Simulation summary

[GW (G0W0@PBE)] ordered Sc0.5Al0.5N [P3m1, No. 156]: calculated minimum direct band gap = 4.365 eV
[DFT (LDA)] Sc2AlN3 [I4/mmm, No. 139], +3% uniaxial deformation along [001]: calculated minimum direct band gap = 0.294 eV
[HSE06@PBE] cubic Li3Sb, -1.5% uniaxial deformation along [111]: calculated minimum direct band gap = 3.053 eV [measured: Li3Sb (Fm-3m): smallest direct gap 3.1 eV (film, optical)]
[HSE06@PBE] rutile SnO2 [P42/mnm, No. 136], (001) in-plane biaxial strain of -1.6%: calculated minimum direct band gap = 2.865 eV [measured: unstrained SnO2 (tetragonal, P42/mnm): band gap 3.6 eV]